Calculated properties

Within DFT-r2SCAN, CrAu3 (space group Pm-3m) (+2% biaxial strain in the (001) plane, other dimensions held) is found to have a density of states N(E) averaged over approximately EF ± 0.2 eV of 0.329 states/eV per atom, a Fermi velocity averaged over the Fermi surface of 7.124 10⁵ m/s, a near-EF spin polarization of -16.45 %, a maximum local spin moment of 4.109 Bohr magnetons, an orbital magnetic moment μL of the most magnetic species of -0.026 Bohr magnetons and a ΔE vs. the undeformed cell of 11.59 meV/atom.

K2NiF4-type calcium orthogermanate (under uniaxial strain of +1.5% in the [110] direction) was studied in vdW-DF-cx, where its calculated VBM–CBM gap equals 2.68 eV.

Within DFT-PBEsol, DyAgSe2 (space group R-3m) is found to have a net magnetic moment μ of 1.24 μB per atom.

C6H11NO5 (space group P1) (at 2 gigapascals) was studied in r2SCAN+D3(BJ), where its volume equals 7.3 Å³ per atom. Experiment gives C6H11NO5 (P1) at ambient pressure a volume of 8.15 Å³/atom (150 K, diffraction).

Within DFT (LDA), BrI (space group Cmcm) (-2% biaxial strain in the (001) plane) is found to have a CBM effective mass of 0.88 m0.

Within DFT-r2SCAN, MoWSb3 (space group Cm) is found to have an a of 14.63 Å, a b-axis length of 3.409 Å, a lattice parameter c of 10.51 Å, a density ρ of 10.05 g/cm³, a ⟨dNN⟩ of 2.724 Å and a conventional unit cell angle β of 125.5 degrees.

TaMoRuIr5 (space group Pmm2) was studied in BLYP (remark: doubtful: it includes the strain energy of another functional's geometry), where its E_f equals -0.39 eV/atom.

CoNiCuAl2 (space group P3m1) (at 3 gigapascals) was studied in DFT-r2SCAN, where its density of states N(E) averaged over approximately EF ± 0.2 eV equals 0.529 states/eV per atom.